DFT results

DFT (PBEsol) predicts that monoclinic ordered InGa0.5Al0.5Sb0.5As2.5 in Cm (under uniaxial strain of +1.5% in the [001] direction) (remark: without LO-TO splitting) has a top zone-centre optical mode of 341 1/cm.

rVV10 gives Hf5S3Se5Te2 in P3m1 (+3% biaxial strain in the (0001) plane) (remark: without LO-TO splitting) a top zone-centre optical mode of 279 1/cm.

HSE06+D3(BJ) predicts that triclinic AlSeH in P1 (same cell size and shape as GaSeH) (remark: doubtful: the differences between the cells may be largely numerical noise or rounding; without LO-TO splitting) has a top zone-centre optical mode of 4304 1/cm.

DFT (PBEsol) gives CoAuP in P4/nmm (remark: without LO-TO splitting) a top zone-centre optical mode of 378 1/cm.

DFT-LDA predicts that L12 TaRh3 (under uniaxial strain of +2.4% in the [001] direction) (remark: without LO-TO splitting) has a top zone-centre optical mode of 229 1/cm.

rVV10 gives hexagonal boron nitride in P-6m2 (under uniaxial strain of -3% in the [1-100] direction) (remark: without LO-TO splitting) a top zone-centre optical mode of 1415 1/cm. Experimentally, unstrained BN (hexagonal, AA' stacking, P63/mmc) has a highest zone-centre phonon of 1366 cm⁻¹ (Raman spectroscopy).

DFT (PBEsol) gives rhombohedral indium sulfide in R-3c (+0.5% (10-10) biaxial strain) (remark: without LO-TO splitting) a top zone-centre optical mode of 331 1/cm. When unstrained In2S3 (beta, I41/amd) is measured, the highest zone-centre phonon is 368 cm⁻¹ (300 K, Raman).

rVV10 predicts that trigonal Sn3SSe5 in P3m1 (remark: without LO-TO splitting) has a top zone-centre optical mode of 281 1/cm.

PET-OMat-S (machine-learned potential) predicts that cubic TiNb2Mo in F-43m (remark: without LO-TO splitting) has a top zone-centre optical mode of 234 1/cm.

DFT (PBEsol) predicts that cubic Be2Zn in Fd-3m (remark: without LO-TO splitting) has a top zone-centre optical mode of 775 1/cm.

PET-OMAD-S (machine-learned potential) predicts that Sc2SnN in Immm (remark: doubtful: it relaxed to a cell whose proportions differ from the given one's by over 8%; without LO-TO splitting) has a top zone-centre optical mode of 512 1/cm.

HSE06+D3 predicts that orthorhombic ordered AlSBr0.5I0.5 in Pmm2 (remark: without LO-TO splitting) has a top zone-centre optical mode of 408 1/cm.

MACE-MPA-0 (machine-learned potential) gives tetragonal CsMg4PAs2 in P4/mmm (remark: without LO-TO splitting) a top zone-centre optical mode of 278 1/cm.

DFT (r2SCAN) gives tetragonal Sr2PtSe in P4/mmm (remark: without LO-TO splitting) a top zone-centre optical mode of 155 1/cm.

r2SCAN+D3(BJ) gives alpha-mercury sulfide (shear strain of +0.75% between the [0001] and [1-100] directions) (remark: without LO-TO splitting) a top zone-centre optical mode of 343 1/cm. Experimentally, unstrained HgS (cinnabar, P3121) has a highest zone-centre phonon of 347.6 cm⁻¹ (powder, Raman spectroscopy).

PET-MAD-S 1.6 (machine-learned potential) gives orthorhombic HfNbCN in Pmma (remark: without LO-TO splitting) a top zone-centre optical mode of 733 1/cm.